[hybrid DFT (HSE06)] Sc-Ni-Sn compound ScNiSn (No. 189): calculated band gap = 0.00 eV
[DFT (LDA)] TiPt2 (Immm), (010) surface, 9.4 Å film: calculated band gap = 0.00 eV
[hybrid DFT (HSE06)] Sc-Hf-Zn compound Sc5HfZn6, thin (010)-oriented layer, thickness ≈ 14 Å, indexed as {110} in the underlying cubic cell, Lu substituted for the outermost Sc: calculated band gap = 0.00 eV
[HSE06+D3] F2 O6 P2 Zr1 (No. 164), free-standing 2D crystal, number of layers: 1: calculated band gap = 6.16 eV
[DFT-PBEsol] Pd-Cu compound Pd3Cu2 (No. 123), (101)-oriented surface, 10.8 Å thick layer: calculated band gap = 0.00 eV
[r²SCAN+SOC] V2W5 (C2/m), (001) surface, 6.9 Å film: calculated band gap = 0.00 eV
[hybrid DFT (HSE06)] Ta-Nb-W compound TaNb2W8 (No. 12), (110)-oriented surface, 9.3 Å thick layer: calculated band gap = 0.00 eV
[hybrid DFT (HSE06)] KTaO3 (potassium tantalate) (No. 15), (110)-oriented surface, 7.8 Å thick layer: calculated band gap = 4.92 eV [lab value: bulk KTaO3 (perovskite): band gap 3.5 eV (indirect)]
[DFT-PBEsol] YPt4Ge (yttrium platinum germanide), thin (001)-oriented layer, slab thickness of about 14 Å, indexed in the ordered cell, Y atoms nearest the surface replaced with Lu: calculated band gap = 0.00 eV
[hybrid DFT (HSE06)] Sc4InBiN2 (P-6m2), (11-20) surface, 4.9 Å film: calculated band gap = 0.00 eV
[rVV10] LaRh2P2 (lanthanum rhodium phosphide) (No. 129): calculated band gap = 0.00 eV
[r²SCAN+rVV10] PdNi4S8 (palladium nickel sulfide) (No. 216), (001)-oriented surface, 14.2 Å thick layer: calculated band gap = 0.00 eV
[DFT-PBEsol] Au3Ag4 (C2/m): calculated band gap = 0.00 eV
[HSEsol] GdCo2B2 (gadolinium cobalt boride), thin (101)-oriented layer, t ≈ 10 Å, outermost Co atoms replaced with Pt: calculated band gap = 0.00 eV
[hybrid DFT (HSE06)] IrPt4NiSi4 (iridium platinum nickel silicide) (No. 6): calculated band gap = 0.00 eV
[hybrid DFT (HSE06)] YPd7Si2 (yttrium palladium silicide) (No. 139), (100)-oriented surface, 4.0 Å thick layer: calculated band gap = 0.00 eV
[hybrid DFT (HSE06)] V-Pt-Pd compound VPt4Pd2 (No. 12), (110)-oriented surface, 10.5 Å thick layer: calculated band gap = 0.00 eV
[hybrid DFT (HSE06)] CsPbTlBr6 (cesium lead thallium bromide) (No. 149): calculated band gap = 2.42 eV
[hybrid DFT (HSE06)] CdSnO3 (cadmium metastannate) (No. 11), (010)-oriented surface, 6.5 Å thick layer: calculated band gap = 2.51 eV [lab value: bulk CdSnO3 (perovskite): band gap 3.0 eV]
[DFT-PBEsol] Ru2CuAl3 (Pmma), (001) surface, 12.6 Å film: calculated band gap = 0.00 eV
[r²SCAN0] Ca2LaInSe3S (Pm): calculated band gap = 1.17 eV
[hybrid DFT (HSE06)] TiAl (titanium aluminide) (No. 51), (010)-oriented surface, 17.4 Å thick layer: calculated band gap = 0.00 eV [lab value: bulk TiAl (P4/mmm): band gap 0 eV (metallic, no gap)]
[hybrid DFT (HSE06)] SrIrRh2Ga4 (R-3m): calculated band gap = 0.00 eV
[DFT (r2SCAN)] Pd4BiAs3 (Imm2), (010) surface, 6.0 Å film: calculated band gap = 0.00 eV